With r²SCAN+D3(BJ), we obtain for CH4N2Te in P21/c, monoclinic a theoretical band gap Eg of 3.46 eV. With PBEsol+DMFT, we obtain for RhAgP2O8 in C2/m (+2% biaxial strain in the (001) plane) a theoretical band gap Eg of 0.00 eV. Calculations on C10H8N2S2 in P21/c, monoclinic (at a pressure of 0.5 GPa) with LC-ωPBE yield a theoretical band gap Eg of 8.47 eV. Calculations on C4H8N2S3 in P21, monoclinic (at a pressure of 3 GPa) with GW (G0W0@r²SCAN) yield a theoretical band gap Eg of 3.13 eV. With PBEsol, we obtain for LiBa2PtO6 in I4/mmm, tetragonal a theoretical band gap Eg of 0.00 eV. With LDA, we obtain for PtN2O2 in R-3m, rhombohedral (under uniaxial strain of -2.4% in the [1-100] direction) a theoretical band gap Eg of 1.54 eV. Calculations on Bi3S3O2 in I4/mmm, tetragonal with LDA yield a theoretical band gap Eg of 0.32 eV. Calculations on Rb2MgH4 in I4/mmm, tetragonal with AM05 yield a theoretical band gap Eg of 3.15 eV. Calculations on RuNi2Cu3 in Pm (-1% biaxial strain in the (010) plane) with HSEsol yield a theoretical band gap Eg of 0.00 eV. With GW (G0W0@PBEsol), we obtain for ScInAl2N4 in P3m1, trigonal (under uniaxial strain of -3% in the [0001] direction) a theoretical band gap Eg of 2.99 eV. Calculations on Sn2H4O2SSe in Pc, monoclinic with r2SCAN yield a theoretical band gap Eg of 2.43 eV. With PBEsol+DMFT, we obtain for NiAl2Se4 in C2/m, monoclinic (keeping the NiCo2Se4 lattice) a theoretical band gap Eg of 0.00 eV. Calculations on Ni2BiCuIn8 in P422, tetragonal with r2SCAN yield a theoretical band gap Eg of 0.00 eV. Calculations on Se2S in P21, monoclinic (-3.6% (001) biaxial strain) with HSE06+D3 yield a theoretical band gap Eg of 2.43 eV. With HSE06, we obtain for La2Hf2O5Se2 in I4/mmm, tetragonal (-0.75% (001) biaxial strain) a theoretical band gap Eg of 2.74 eV. Calculations on C12H4N4S3 in Pna21, orthorhombic with HSE06+D3(BJ) yield a theoretical band gap Eg of 1.94 eV. Calculations on Fe5Co6In in Immm (-0.8% biaxial strain in the (001) plane) with HSE06 yield a theoretical band gap Eg of 0.00 eV. Calculations on AlGaS2 in Cm, monoclinic with TASK yield a theoretical band gap Eg of 2.62 eV. With rev-vdW-DF2, we obtain for BiSeBr in P21/m, monoclinic a theoretical band gap Eg of 1.04 eV. Experimentally, BiSeBr (Pnma) has an optical gap of 1.54 eV (light polarised E perpendicular to c). Calculations on In2Ga2Te3S in Fmm2 with optB86b-vdW yield a theoretical band gap Eg of 0.00 eV. With HSE06+D3(BJ), we obtain for beta-O in R-3m a theoretical band gap Eg of 4.06 eV. Calculations on InBi in P4/nmm, tetragonal (+2.4% (110) biaxial strain) with HSE12 yield a theoretical band gap Eg of 0.00 eV. Calculations on HfTi2PdNi3P4 in Pm, monoclinic (+1% (001) biaxial strain) with SCAN yield a theoretical band gap Eg of 0.00 eV. Calculations on CsPH in P1, triclinic with SCAN yield a theoretical band gap Eg of 2.17 eV. Calculations on Pb3CdSe2Te2 in R-3m (-1.5% biaxial strain in the (11-20) plane) with rSCAN yield a theoretical band gap Eg of 0.72 eV. Calculations on SrCF in C2/m, monoclinic with evGW0@r²SCAN yield a theoretical band gap Eg of 6.65 eV. Calculations on andalusite (Al2SiO5) (at a pressure of 8 GPa) with GW (G0W0@HSE06) yield a theoretical band gap Eg of 8.40 eV. Measurements on Al2SiO5 (andalusite, Pnnm) at ambient pressure find a band gap of 9.2 eV (300 K, normal-incidence specular reflectance). Calculations on Y7In2Se3 in C2/m (+3% biaxial strain in the (001) plane) with OFR2 yield a theoretical band gap Eg of 0.00 eV. With GW (G0W0@PBEsol), we obtain for alpha-SnSe in Pnma, orthorhombic a theoretical band gap Eg of 0.75 eV. Measurements on it find a band gap of 0.9 eV (approximate). With PBEsol+SOC, we obtain for CuWS4 in P2/c, monoclinic a theoretical band gap Eg of 0.00 eV. Calculations on BaGe7P12 in R-3, rhombohedral (-2% (0001) biaxial strain) with PBEsol yield a theoretical band gap Eg of 0.99 eV. In experiments on unstrained BaGe7P12 (R-3), the band gap is 1.6 eV (powder, diffuse reflectance). With r2SCAN, we obtain for C6H5NO3 in P21/m, monoclinic (at a pressure of 1 GPa) a theoretical band gap Eg of 2.78 eV.